Calculations on TaAs (tantalum arsenide) (I41md) with GGA-PBE yield a C44 of 86.55 GPa. Calculations on Hf2ZrWC4 (C2/m) with DFT-LDA yield a N(E) within ~0.2 eV of EF of 0.302 states/eV per atom. With GGA-PBE, we obtain for Nb4AlC3 (P63/mmc) (+3.6% shear strain between [1-100] and [11-20]) an average nearest-neighbour interatomic distance of 2.270 Å, a min. C–1NN distance of 2.148 Å and a longest C bond length in the first coordination shell of 2.269 Å. Calculations on HfSiC2 (R3m) (+2% biaxial strain in the (0001) plane, other dimensions held) with HSE06@PBE yield a calculated bandgap of 2.1 eV. Calculations on YInN2 (R-3m) with GGA-PBEsol yield a low-frequency dielectric constant of 36. With GGA-PBE, we obtain for a free-standing 2D crystal of MoSe2 (molybdenum diselenide) (+1% uniaxial strain along a shortest lattice vector, other dimensions held) an E_vac − E_VBM of 5.4 eV. With GGA-PBEsol, we obtain for HfZrSe4 (I-4m2) a lowest Γ-point phonon frequency excluding acoustic modes (imaginary reported as negative) of -52.10 cm-1. Calculations on AlTaO4 (aluminum tantalate) (I41md) with r²SCAN yield a cell volume per atom of 10 Å3/atom. In the lab, AlTaO4 (C2/m) shows a volume of 11.73 Å³/atom (diffraction). With GGA-PBE, we obtain for tetragonal strontium zirconate an electron effective mass m* of 0.70 m_0. Calculations on La2ScAlO6 (P4/mbm) with GGA-PBEsol yield an electron effective mass m* of 0.68 m_0. With DFT-LDA, we obtain for chalcopyrite magnesium silicon nitride (I-42d) a cell volume per atom of 10 Å3/atom. With LDA+U, we obtain for NaGdO2 (I41/amd) a net spin moment of 1.8 μB per atom.